* Ti2NbMg (space group P4/mmm, No. 123), on the lattice of Ti2NbIn: SOGGA11 computed band gap 0.00 eV
* rock-salt lead sulfide, +0.5% uniaxial strain along [110]: optB88-vdW computed band gap 0.56 eV; vs observed: unstrained PbS (NaCl type, Fm-3m): band gap = 0.42 eV
* laitakarite (Bi4Se3) (space group R-3m, No. 166), -3% uniaxial strain along [1-100]: HSE06+D3(BJ) computed band gap 0.00 eV
* GeTiO4 (space group Pmma), on the lattice of HfTiO4: DFT (LDA) computed band gap 1.53 eV
* Ga3AlP2As2 (space group R3m, No. 160): hybrid DFT (HSE06) computed band gap 2.03 eV
* rhombohedral LaAlO3 (space group R-3c), +0.8% uniaxial strain along [0001]: HISS computed band gap 6.06 eV; vs observed: unstrained LaAlO3 (perovskite, R-3c): band gap = 5.6 eV
* NbTa3 (space group P42/mmc, No. 131), on the lattice of NbW3: HSEsol+SOC computed band gap 0.00 eV
* CaSnTe2 (space group R-3m): evGW0@r²SCAN computed band gap 1.62 eV
* Ta2WNb2C5 (space group P3m1, No. 156): hybrid DFT (HSE06) computed band gap 0.00 eV
* LiAlSe2 (lithium aluminum selenide) (space group I-42d, No. 122): CAM-B3LYP+SOC computed band gap 6.70 eV; vs observed: LiAlSe2 (Pna21): band gap = 3.6 eV (powder, optical band gap)
* Ga2AlPSb2 (space group P3m1), +0.75% uniaxial strain along [1-100]: DFT (PBEsol) computed band gap 0.00 eV
* LaLuNSeF (space group C2/m): DFT (PBEsol) computed band gap 1.38 eV
* MgZn3SSe3 (space group Cm, No. 8): hybrid DFT (HSE06) computed band gap 2.70 eV
* InB4NAs4 (space group R3m, No. 160): PBE0 computed band gap 1.67 eV
* Mg2Al3InSe8 (space group R-3m, No. 166): hybrid DFT (HSE06) computed band gap 2.02 eV
* Zn2Cd2Se3Te (space group Pm, No. 6): evGW0@r²SCAN computed band gap 1.41 eV
* LaGa2Sb (space group P4/mmm, No. 123): vdW-DF-C09 computed band gap 0.00 eV
* SrLi2GeS2Se2 (space group C2), +2% biaxial strain in the (001) plane: DFT (r2SCAN) computed band gap 2.02 eV
* ZnGa2SeSTe2 (space group P1, No. 1), -1% biaxial strain in the (100) plane: v2-sregTM computed band gap 1.63 eV
* SnI4 (tin(IV) iodide) (space group P-43m, No. 215): DD-r²SCANH computed band gap 3.46 eV; vs observed: SnI4 (Pa-3): optical gap = 2.6 eV (film, UV-vis absorption)
* MnFe2Pd3 (space group P4/mmm), on the lattice of MnFe2Co3: DFT (PBEsol) computed band gap 0.00 eV
* Rh3CoGa2 (space group P2/m, No. 10): hybrid DFT (HSE06) computed band gap 0.00 eV
* FeCo2PdN (space group P4/mmm, No. 123): optB86b-vdW computed band gap 0.00 eV
* Zr3GeSn2 (space group P3m1, No. 156): hybrid DFT (HSE06) computed band gap 0.00 eV
* MgZnGeS4 (space group I-4, No. 82), +2.4% uniaxial strain along [110], other dimensions held: DD-r²SCANH computed band gap 4.04 eV
* MnCo (space group Pm-3m): hybrid DFT (HSE06) computed band gap 0.00 eV
* K2CdSnS4 (space group C2, No. 5): AM05 computed band gap 2.01 eV; vs observed: K2CdSnS4 (monoclinic): band gap = 2.2 eV
* Cd2Sn4Se5Te (space group P3m1), on the lattice of Pb2Sn4Se5Te: DFT (r2SCAN) computed band gap 0.46 eV
* Ni3C (space group R-3c), -1% uniaxial strain along [11-20]: HSEsol computed band gap 0.00 eV
* SnPtS3Se (space group Pm, No. 6): GW (G0W0 from r²SCAN) computed band gap 1.71 eV
* RuSi (ruthenium monosilicide) (space group Pnma, No. 62), on the lattice of PtSi: r²SCAN-L computed band gap 0.00 eV; vs observed: unstrained RuSi (P213): band gap = 0.31 eV (activated resistivity)
* Ni3Cu (space group R-3m, No. 166): DFT (LDA) computed band gap 0.00 eV